formula, symmetry, case, experiment, theory, remark, result
C12H12S4, #14, at 6 GPa, "C12H12S4 (P21/c) at ambient pressure: volume 10.66 Å³/atom (296 K, diffraction)", rVV10, doubtful: the cell isn't fully relaxed, volume 8.3 Å³/atom
ScYAl2N4, #65, at 6 GPa, -, r²SCAN50, -, calculated smallest direct gap 4.701 eV